Formula & Symmetry & System & Method & Remark & Result & experiment \\
\hline
TiSSe & - & 2D slab, cell parameters taken from MoSSe & HSE06 & doubtful: this k-mesh is coarse for a metal & work function 5.06 eV & - \\
trigonal ReMoS4 & P-3m1, no. 164 & at 2 GPa & PBE+D3(BJ) & - & change in volume -3.351 % & - \\
cubic GaCe3 & Pm-3m, no. 221 & at 1 GPa & PBE+SOC & - & density of states within about 0.2 eV of the Fermi level 2.804 states/eV per atom; mean Fermi velocity 1.436 10⁵ m/s & - \\
orthorhombic MnCdTe2 & Cmmm, no. 65 & under biaxial strain of +2% in the (100) plane & PBE & - & volume 27.0 Å³ per atom & - \\
orthorhombic WNbCAs & Pmma, no. 51 & - & PET-MAD-S 1.6 (machine-learned potential) & without LO-TO splitting & top optical phonon 794 cm⁻¹ & - \\
cubic calcium titanate & - & at 6 GPa & r2SCANh & - & calculated smallest direct gap 3.721 eV & CaTiO3 (orthorhombic perovskite, Pnma) at ambient pressure: smallest direct gap = 3.5 eV (Gamma-Gamma, approximate) \\
monoclinic ordered KCl0.5Br0.5 & C2/m, no. 12 & - & PBEsol & without LO-TO splitting & top optical phonon 150 cm⁻¹ & - \\
hexagonal Cu2La & P6/mmm, no. 191 & at 6 GPa & LDA+SOC & - & density of states within about 0.2 eV of the Fermi level 0.605 states/eV per atom; mean Fermi velocity 5.271 10⁵ m/s & - \\
wurtzite ZnTe & P63mc & +0.8% biaxial strain in the (0001) plane & PBE & - & calculated smallest direct gap 1.068 eV & ZnTe (P63mc): band gap = 2.3 eV (nanostructure, micro-photoluminescence of single nanowires at room temperature) \\
trigonal ZnCdCaO3 & P3m1, no. 156 & - & PBEsol & - & lattice constant a 3.513 Å; lattice constant c 16.86 Å; density 4.900 g/cm³; mean distance to the nearest neighbour 2.081 Å; shortest distance from Ca to its first shell of neighbours 2.160 Å; longest distance from Ca to its first shell of neighbours 2.256 Å & - \\
orthorhombic ordered Sc0.8In0.2N & Immm, no. 71 & - & PBEsol & doubtful & static permittivity 46.6 & - \\
tetragonal AuPd6Mg & P4/mmm, no. 123 & - & PBEsol & - & energy of formation -0.26 eV per atom & - \\
Ta2NbN3 & Pmc21 & - & PBE & - & density of states within about 0.4 eV of the Fermi level 0.123 states/eV per atom & - \\
trigonal Al2GaP3 & P3m1, no. 156 & under biaxial strain of -2.4% in the (0001) plane & PET-OMat-S+D3(BJ) (machine-learned potential) & - & volume 19.5 Å³ per atom & - \\
trigonal Al3Ru2Ni & P-3m1, no. 164 & - & PBE & - & energy of formation -0.71 eV per atom & - \\
monoclinic Sn3Ge8C & Pm, no. 6 & - & GFN1-xTB (tight binding) & without LO-TO splitting & top optical phonon 653 cm⁻¹ & - \\
SrRh2 & Fd-3m & - & PET-OMat-S (machine-learned potential) & - & lowest optical phonon at the zone centre (negative if imaginary) 66.53 cm⁻¹ & - \\
monoclinic Al2GaBN4 & Cm, no. 8 & - & MACE-MPA-0 (machine-learned potential) & - & volume 9.8 Å³ per atom & - \\
tetragonal FeF2 (iron(II) fluoride) & P4_2/mnm, no. 136 & - & mBJ & - & calculated smallest direct gap 3.329 eV & - \\
tetragonal ordered Hf0.5Zr0.5N & P4/mmm, no. 123 & - & r2SCAN & - & density of states within about 0.4 eV of the Fermi level 0.300 states/eV per atom & - \\
cubic Sr (strontium) & Im-3m, no. 229 & - & PBE+D4 & - & density of states within about 0.2 eV of the Fermi level 1.380 states/eV per atom; elastic constant C11 11.28 GPa; elastic constant C12 12.05 GPa; elastic constant C44 9.36 GPa & - \\
ordered GaSe0.5S0.5 & - & 2D slab, in-plane strain: +1%, biaxial & HSE06@PBE & doubtful & ionization potential 6.58 eV & - \\
GaAl3Sb4 & Pmm2 & - & PBEsol & doubtful: the k-mesh, or the interpolation on it, may be too coarse & density of states within about 0.2 eV of the Fermi level 0.613 states/eV per atom & - \\
Pt3Zn3AlSn & Amm2 & - & PBE & - & longest distance from Pt to its first shell of neighbours 3.074 Å & - \\